Computed values

IrPt4 in I4/m | r2SCAN meta-GGA | mean atomic volume: 15 Å^3/atom
HgBeZnTe3 in P3m1 | DFT-LDA | hole effective mass (harmonic mean over directions): 0.128 mₑ
Ti4Mo4C3N in I4mm | DFT-LDA | near-Fermi-level density of states (DOS, window half-width ≈ 0.4 eV): 0.389 states/eV per atom
NaLi2N9 in C2/m | r2SCAN meta-GGA | calculated E_g: 4.3 eV
delafossite AgInO2, -3% uniaxial deformation along [11-20], cell otherwise fixed | WC (remark: without LO-TO splitting) | maximum zone-center phonon frequency (no LO-TO splitting): 619 cm-1; vs expt.: unstrained AgInO2 (3-layer polytype, R-3m): highest zone-centre phonon = 614 cm⁻¹ (powder, Raman)
idealized high-cristobalite GaPO4 | HSE06+BSE | E_B of the lowest-lying direct exciton: 1.639 eV | refractive index n at 589 nm with electron-hole interaction: 1.506; vs expt.: GaPO4 (quartz type, P3121): refractive index = 1.603 (at 589 nm)
ZrIrCu in Cmcm | AM05 | formation energy from the elements: -0.6 eV per atom
SrPbSn2O6 in Imm2 | DFT (PBEsol) | calculated E_g: 1.5 eV